Simulation summary

According to rev-vdW-DF2, a sheet of rhombohedral graphite (C) (2 ML) has a work function of 4.44 eV. Experimentally, C (graphene, P63/mmc) has a work function of 4.39 eV (monolayer, threshold X-PEEM).
At the LDA level, the CoFeB(110) surface (Fmmm, orthorhombic) (slab thickness = 3.5 Å) shows a work function of 4.59 eV.
According to PBEsol, the SnCuAg2(010) surface (P2_1/m, monoclinic) (slab thickness = 6.9 Å) has a work function of 4.55 eV.
At the rev-vdW-DF2 level, a sheet of TaSnS4 (P2/m) (1 layer) shows a work function of 5.99 eV.
At the PBE level, the (001) surface of BaSn (Cmcm) (11.8 Å film) shows a work function of 2.95 eV.
According to PBEsol, the (11-20) surface of WC-type NbN (P-6m2) (8.8 Å film) has a work function of 4.14 eV. In experiments on NbN (phase not stated), the work function is 3.92 eV.
At the revPBE level, the Ta2HfO6(100) surface (I4/mmm, tetragonal) (slab thickness = 3.5 Å) shows a work function of 2.89 eV.
According to r²SCAN, the (110) surface of PtCuAl4 (Cmme) (6.7 Å film) has a work function of 4.50 eV.